GeSiO4 [Cmmm, #65] | HSE06 | calculated bandgap 4.69 eV
ZrTiSi2 [Pmn21, #31], -3% uniaxial strain along [001] | PBEsol | atomic volume 15.7 Å³ per atom
stannite copper cadmium tin selenide, at 2 GPa | PET-OMat-S (machine-learned potential) | atomic volume 24.5 Å³ per atom [experiment: Cu2CdSnSe4 (I-42m) at ambient pressure: volume 24.26 Å³/atom (diffraction)]
PtSTe [P3m1, #156], at 0.5 GPa | PBE+D3(BJ) | atomic volume 19.9 Å³ per atom
BaAl2TiO6 [P4/mmm, #123] | r²SCAN | directionally averaged hole effective mass (harmonic mean) 1.818 m_e
TaAl [P4/mmm, #123], +2% uniaxial strain along [001] | revPBE | calculated bandgap 0.00 eV [experiment: unstrained TaAl (phase not stated): band gap 0 eV (metallic, no gap)]
Mn6ZnGeC2 [P4/mmm, #123], +6.75% shear strain between [100] and [001] | PBEsol | mean nearest-neighbor separation 2.022 angstrom | shortest bond length from Zn to its first coordination sphere 2.625 angstrom | longest center-to-vertex distance in the Zn coordination polyhedron 2.861 angstrom
rhombohedral YOF [R-3m], +2.4% biaxial strain in the (0001) plane, other dimensions held | PBEsol (remark: doubtful) | ΔE vs. the undeformed cell 11.61 meV/atom